DFT results

SevenNet-0 (machine-learned potential) predicts that MgS (P6_3mc, No. 186) has a volume of 23 Å³ per atom. As measured, MgS (Fm-3m) has a volume of 17.61 Å³/atom (diffraction).
vdW-DF-cx predicts that ZrSnGe2O8 (P-1, No. 2) has a volume of 10 Å³ per atom.
LDA predicts that LiCd (Fd-3m, No. 227) has a volume of 17 Å³ per atom.
WC gives LaScTa2O8 (C222, No. 21) a volume of 15 Å³ per atom.
LDA gives Nb5VN6 (P-6, No. 174) a volume of 11 Å³ per atom.
PBEsol gives TaN (P-62m) a volume of 11 Å³ per atom. Experiment gives it a volume of 11.34 Å³/atom (diffraction).
PBE+D3(BJ) gives In6Se5S (Cm, No. 8) a volume of 29 Å³ per atom.
PBE predicts that Ga3Al2As5 (R3m) has a volume of 24 Å³ per atom.
PBE predicts that NaCr2S4 (P2/m, No. 10) has a volume of 20 Å³ per atom.
PBE gives Ta3Se2S2 (Cm, No. 8) a volume of 19 Å³ per atom.
PBE gives Hf2Nb3 (Fmmm, No. 69) a volume of 20 Å³ per atom.
PBEsol predicts that GeSc2SeTeS2 (Imm2, No. 44) has a volume of 23 Å³ per atom.
PBE gives orthorhombic PbF2 a volume of 17 Å³ per atom. When it is measured, the volume is 16.01 Å³/atom (diffraction).
rev-vdW-DF2 predicts that SnGeS2Se2 (Pm, No. 6) has a volume of 23 Å³ per atom.
optB88-vdW gives LaScY2O6 (Cm, No. 8) a volume of 14 Å³ per atom.
WC gives MgCdZn2O4 (I-42m, No. 121) a volume of 13 Å³ per atom.
PBE predicts that Al4GaAs3Sb2 (R3m, No. 160) has a volume of 26 Å³ per atom.
PBEsol gives PtPdSi2 (Pmn2_1, No. 31) a volume of 15 Å³ per atom.
PET-MAD-S 1.6+D3(BJ) (machine-learned potential) gives 2H-SnS2 (P-3m1, No. 164) a volume of 23 Å³ per atom.
PBE+U predicts that MgTa2O6 (Amm2, No. 38) has a volume of 18 Å³ per atom. When MgTa2O6 (P42/mnm) is measured, the volume is 11.38 Å³/atom (diffraction).
PBE gives MgCd2HgTe4 (Amm2, No. 38) a volume of 36 Å³ per atom.
PBE predicts that Ta2TiC3 (P-3m1, No. 164) has a volume of 11 Å³ per atom.
r2SCAN predicts that V2ON (P4/mmm, No. 123) has a volume of 9 Å³ per atom.
PBEsol predicts that Sn2GeSi5C4 (Pm, No. 6) has a volume of 15 Å³ per atom.